{"formula": "germanium selenide (GeSe)", "sg": "R3̄m, rhombohedral", "xc": "HSE06", "theoretical VBM–CBM gap [eV]": 0.24, "lab value": "GeSe (orthorhombic distorted rocksalt, Pnma): band gap = 1.1 eV"}
{"formula": "In3AlO6", "sg": "R3", "xc": "MACE-MPA-0 (machine-learned potential)", "C44 [GPa]": 71.92, "Voigt-Reuss-Hill Poisson ratio ν_VRH": 0.301, "longitudinal sound velocity v_l (polycrystalline) [km/s]": 6.383, "transverse elastic wave velocity in the polycrystal [km/s]": 3.403, "Debye temperature from elastic wave velocities [K]": 495.8}
{"formula": "Sn₅GeSi₄C₂", "sg": "Cm, monoclinic", "case": "+2% biaxial (001) strain at constant perpendicular cell length", "xc": "PBEsol", "remark": "without LO-TO splitting", "highest optical phonon frequency at Γ [cm-1]": 755}
{"formula": "Li2Ba2ZrS5", "sg": "C2/m", "xc": "LDA", "remark": "doubtful: it includes the strain energy of another functional's geometry", "E_f [eV per atom]": -1.88}
{"formula": "Mg₂Zn₃STe₄", "sg": "R3m, rhombohedral", "case": "(112̄0) in-plane biaxial strain of +0.5%", "xc": "HSE06", "theoretical VBM–CBM gap [eV]": 2.07}
{"formula": "bismuthinite (Bi2S3)", "sg": "Pnma", "xc": "TPSS", "remark": "doubtful: the k-points may have missed a band edge, or a crossing of bands", "theoretical VBM–CBM gap [eV]": 1.54, "lab value": "band gap = 1.3 eV (orthorhombic)"}
{"formula": "Ra₃CaO₄", "sg": "Cmmm, orthorhombic", "xc": "HISS+SOC", "remark": "doubtful", "hole conductivity effective mass (directional harmonic mean) [m0]": 0.730}
{"formula": "Ta2O5", "sg": "Cmmm", "case": "+4.5% shear strain between [001] and [100]", "xc": "HSE06", "theoretical minimum direct energy gap [eV]": 4.215, "lab value": "unstrained Ta2O5 (Amm2): band gap = 4.0 eV (powder, diffuse reflectance)"}